compound & space group & case & theory & remark & result & experiment \\
\hline
ordered PbS0.5Se0.5 & Pm & substitutional P impurity at the S site (PS) (site 1 of 3), 1 out of 12 & HSE & - & calculated widest band gap in the vicinity of the Fermi level 0.681 eV; calculated ε(lowest unoccupied) − ε(highest occupied) 0.000 eV & undoped PbS0.5Se0.5 (alloy, Fm-3m): band gap 0.33 eV (300 K) \\
Ta3Cr & P4/mmm & - & HSE & - & incompressibility 213 GPa & - \\
niobium ruthenium germanide NbRuGe & P-6m2 & (11-20) surface plane, 6.4 Å thick film & PET-MAD-S 1.6 (machine-learned potential) & - & surface formation energy 2.40 J m-2 & - \\
CdPb3SeTe3 (010) surface & Amm2 & 13.2 Å thick film & HSE & doubtful: the cell's symmetry or starting geometry may have kept it from a lower structure & calculated energy band gap 0.58 eV & - \\
VMnRuCo intermetallic & F-43m & - & r²SCAN & - & N(E) within ~0.2 eV of E_F 0.322 states/eV per atom; mean Fermi speed 2.900 10⁵ m/s; spin polarization near the Fermi level 39.76 %; largest local spin magnetic moment μ_spin 3.595 μ_B & - \\
strontium palladium manganese germanide SrPdMnGe2 & I-4m2 & neutral Pd vacancy defect (VPd), supercell size: 25 atoms & GGA-PBEsol & - & N(E) within ~0.4 eV of E_F 0.566 states/eV per atom; spin polarization near the Fermi level 4.57 %; total magnetic moment per cell 14.61 μ_B; largest local spin magnetic moment μ_spin 3.107 μ_B & - \\
chromium nickel boride Cr2NiB2 & Immm & (100) surface plane, 10.6 Å thick film & MACE-MPA-0 (machine-learned potential) & - & surface formation energy 3.47 J m-2 & - \\
BaZrWN4 & P21/m & (110) surface, 8.0 Å film & optB86b-vdW & doubtful: it includes the strain energy of another functional's geometry & surface formation energy 1.00 J m-2 & - \\
NiRh3Ag2Cu6 intermetallic & I4mm & - & HSE & - & N(E) within ~0.4 eV of E_F 0.398 states/eV per atom; spin polarization near the Fermi level -38.04 %; largest local spin magnetic moment μ_spin 1.129 μ_B & - \\
Ga4PAs2Sb & P-42m & N substituting for As, 1 in 8 & r²SCAN & - & lattice parameter along the a axis 5.660 Å; c 5.650 Å; average distance from the impurity site to the 4 nearest atoms 2.058 Å; change in cell volume per atom -3.872 % & - \\
yttrium iron cobalt silicide Y2FeCo3Si4 & P-4m2 & substitutional Rh impurity at the Co site (RhCo) (site 2 of 3), 1 out of 12 & r²SCAN-L & doubtful: it includes the strain energy of another functional's geometry & substitutional energy -0.67 eV & - \\
In3NSb2 & I-4m2 & substitutional Cd impurity at the In site (CdIn) (next to 4 Sb), 1 out of 15 & HSE & - & substitutional energy 0.46 eV & - \\
B4PAsSb2 (11-20) surface & R3m & 8.7 Å thick film & GGA-PBEsol & - & VBM depth below vacuum 4.94 eV & - \\
francium gallium phosphide FrGaP & Immm & neutral Ga-on-P antisite (GaP), supercell size: 30 atoms & BEEF-vdW & - & N(E) within ~0.4 eV of E_F 0.248 states/eV per atom & - \\
In2TeS4 (100) surface & I4/m & 3.6 Å thick film & HISS+SOC & - & VBM depth below vacuum 7.22 eV & - \\
PdNi2B & Cmcm & - & PET-OMat-S (machine-learned potential) & - & incompressibility 200 GPa & - \\
Au6Ag2In & C2/m & (100) surface, 8.7 Å film & r²SCAN+SOC & - & electron work function 4.71 eV & - \\
magnesium carbide Mg2C3 & C2/m & (010) surface plane, 14.0 Å thick film & DFT-LDA & - & VBM depth below vacuum 4.44 eV & - \\
CaSb2O4 & C2/m & two-dimensional structure, layer number N = 1 & rVV10 & doubtful & electron band mass 0.44 m_0 & - \\
PtGeTe (001) surface & P213 & 9.4 Å thick film & r²SCAN & - & surface formation energy 0.82 J m-2 & - \\
strontium copper nickel phosphide SrCuNiP2 & I-4m2 & - & r²SCAN+rVV10 & - & N(E) within ~0.4 eV of E_F 0.309 states/eV per atom & - \\
Sr3P2 & P-3m1 & (10-10) surface, 4.4 Å film & mBEEF & doubtful: it includes the strain energy of another functional's geometry & surface formation energy 1.10 J m-2 & - \\
Ag21Al2Sn intermetallic & Immm & - & SOGGA & doubtful: it includes the strain energy of another functional's geometry & formation enthalpy -0.05 eV per atom & - \\
lanthanum bismuth oxide La6BiO12 & R-3 & substitutional Cl impurity at the O site (ClO) (next to 1 Bi), 1 out of 24 & HSE & doubtful: the cell isn't fully relaxed & substitutional energy -1.25 eV & - \\